DFT results

Calculations on BeMg4SSe4 [R3m] with r²SCAN yield a low-frequency dielectric constant of 7.

Calculations on trigonal RbGeSbBr6 [P312, no. 149] (-1% uniaxial strain along [0001]) with SevenNet-l3i5 (machine-learned potential) yield a strain energy per atom of 0.096 meV atom⁻¹ and a uniaxial stress (tension positive) of -0.077 GPa.

With rSCAN, we obtain for cubic CuNbTaHf [F-43m, no. 216] an electronic DOS in a window of about ±0.2 eV centered on the Fermi energy of 0.782 states/eV per atom and an average v_F of 3.651 10⁵ m/s.

With r²SCAN, we obtain for rhombohedral SnHfCd2O6 [R3, no. 146] a unit-cell parameter a of 5.535 Å, a c-axis lattice parameter of 14.21 Å, a ρ_calc of 8.167 g/cm3, a mean nearest-neighbour distance of 2.085 Å, a min. Cd–1NN distance of 2.214 Å and a longest Cd bond length in the first coordination shell of 2.222 Å.

Calculations on tetragonal CdP2 [I4122, no. 98] with DD-r2SCANH yield a calculated band-gap energy of 1.4 eV. When CdP2 (phase not stated) is measured, the band gap is 1.93 eV (approximate).

Calculations on hexagonal Al2CuPt [P-6m2, no. 187] with r2SCAN+rVV10 yield an atomic volume of 14 Å3/atom.

Calculations on B2CS [I-42d] with GGA-PBEsol yield a bulk modulus of 222 GPa.

With r²SCAN, we obtain for Ag5In [P2/m] a highest phonon frequency at q = 0 for the cell used in the calculation of 160.0 cm^-1.

With PET-OMat-S (machine-learned potential), we obtain for rhombohedral Ni3Fe5 [R32, no. 155] an E_f of 0.1 eV atom⁻¹.

Calculations on Cd2Hg2Se3S [C2] with r²SCAN yield an atomic volume of 28 Å3/atom.

Calculations on hexagonal SnCoAg2 [P63/mmc, no. 194] (on the lattice of Mg2CoSn) with LDA yield a calculated band-gap energy of 0.0 eV.

With r²SCAN, we obtain for BaLaI5 [C2/c] an average bond length from Ba to its 10 closest atoms of 3.789 Å.

Calculations on cubic MoBaO3 (+1% uniaxial strain along [001]) with r²SCAN yield a minimum optical phonon frequency ω_min at the Γ point (imaginary modes negative) of 143.2 cm^-1.

Calculations on TiCo3Ga4 [P4/mmm] (on the lattice of MnCo3Ga4) with r²SCAN (remark: doubtful: a control may not isolate what it is meant to, or may not be quite as described) yield a minimum optical phonon frequency ω_min at the Γ point (imaginary modes negative) of 98.59 cm^-1.

With r²SCAN, we obtain for Cd3Ga3As3SeS2 [Cm] an E_f of -0.6 eV atom⁻¹.

With HSE, we obtain for orthorhombic AlIn3As3P [Pmm2, no. 25] an atomic volume of 26 Å3/atom.

Calculations on monoclinic WNb3B4 [Cm, no. 8] with r2SCAN+SOC yield an atomic volume of 11 Å3/atom.

With GGA-PBEsol, we obtain for orthorhombic Al2B3N5 [Imm2, no. 44] (+2% biaxial strain in the (001) plane) a strain energy per atom of 9.220 meV atom⁻¹ and an average in-plane normal stress (+ tensile, − compressive) of 9.720 GPa.

Calculations on orthorhombic SnBaLi2Te2Se2 [Fmm2, no. 42] with GGA-PBEsol (remark: without LO-TO splitting) yield a highest-frequency Γ mode without LO–TO splitting of 329 cm^-1.

Calculations on tetragonal GaAgCa2Te4 [I-42m, no. 121] with GGA-PBEsol yield an effective mass of electrons of 0.18 m0.

Calculations on tetragonal Ni2PtCoFe2 [P4mm, no. 99] with PBEsol+SOC yield an electronic DOS in a window of about ±0.2 eV centered on the Fermi energy of 0.980 states/eV per atom, a largest atomic spin magnetic moment of 2.693 Bohr magnetons and a largest single-atom μ_orb (magnitude) of 0.070 Bohr magnetons.

Calculations on tetragonal VYO4 [I41/amd, no. 141] (+1% uniaxial strain along [001]) with r²SCAN (remark: without LO-TO splitting) yield a highest-frequency Γ mode without LO–TO splitting of 912 cm^-1. Experiment gives unstrained VYO4 (I41/amd) a highest zone-centre phonon of 891.1 cm⁻¹ (Raman).

With GGA-PBEsol, we obtain for GaBr2I [P63/mmc] a calculated E_g (direct) of 1.081 eV.

Calculations on orthorhombic CuV [Cmmm, no. 65] with BEEF-vdW yield an electronic DOS in a window of about ±0.2 eV centered on the Fermi energy of 1.143 states/eV per atom and an average v_F of 2.620 10⁵ m/s.